DFT results

r2SCAN run on AlBPSb [P3m1], 3 GPa finished: orientationally averaged effective hole mass (harmonic average) = 0.280 m₀
PBEsol run on MgZnO2 [P-4m2], +2% (100) biaxial strain finished: Poisson's ratio (Hill) = 0.338, vL (polycrystal) = 6.527 km s⁻¹, shear sound speed (polycrystalline) = 3.229 km s⁻¹, Debye temperature from elastic constants = 470.2 K
MACE-MPA-0 (machine-learned potential) run on fluorite-type SnO2 [Fm-3m] finished: cell volume per atom = 11 Å3/atom [expt.: SnO2 (P42/mnm): volume 11.91 Å³/atom (diffraction)]
PET-OMAD-S (machine-learned potential) run on cubic InN finished: GH = 51.63 GPa, Young's modulus E in the Hill approximation = 136.8 GPa, elastic constant C11 = 169.7 GPa, elastic constant C12 = 110.9 GPa, elastic constant C44 = 75.22 GPa, highest phonon frequency at q = 0 for the cell used in the calculation = 556.7 cm^-1
r2SCAN run on δ′-NbN [P63/mmc] finished: lowest Γ-point phonon frequency excluding acoustic modes (imaginary reported as negative) = 172.7 cm^-1, ρph(300 K) in the ab plane = 19.65 μΩ cm, phonon contribution to the c-axis resistivity at room temperature = 15.68 μΩ cm, electron-phonon mass enhancement parameter λ = 0.184, electron mean free path λ (300 K) = 15.45 nm [expt.: NbN (Fm-3m): electron–phonon coupling constant 0.906 (by McMillan's formula); NbN (fcc, Fm-3m): resistivity 78 μΩ cm; NbN (phase not stated): resistivity 60 μΩ cm (300 K, prepared by powder nitridation)]
PBEsol run on BaPb2As2 [P-3m1], in the unit cell of BaCd2As2 finished: nearest-neighbor distance averaged over all atoms = 2.898 angstrom, avg. NN distance at the Pb site (4 neighbors) = 2.959 angstrom
PBEsol run on TiMo [Pm-3m] (remark: without LO-TO splitting) finished: top zone-centre optical mode = 249 cm^-1
LDA run on altaite (PbTe) (remark: doubtful) finished: Grüneisen γ(300 K) = 1.988 [expt.: Grüneisen parameter 2 (approximate value)]